Compound & Symmetry & Method & Remark & Result & expt. \\
\hline
PbLi4Se2I2 & #123 & DFT-LDA & - & average electron effective mass 0.27 m_0 & - \\
N-phase NbNaO3 & - & DFT (r2SCAN) & doubtful: it includes the strain energy of another functional's geometry & formation enthalpy -2.76 eV atom⁻¹ & NbNaO3 (orthorhombic perovskite, Pbcm): formation enthalpy = -1299 kJ/mol, or -2.692 eV/atom (powder, 298 K, oxide melt solution calorimetry with thermochemical cycle) \\
double perovskite TaAlSr2O6 & #225 & DFT (PBEsol) & - & atomic volume 11.7 A^3/atom & - \\
spinel Co2ZnS4 & - & DFT (PBEsol) & - & m_h* (harmonic average over directions) 1.977 m_0 & - \\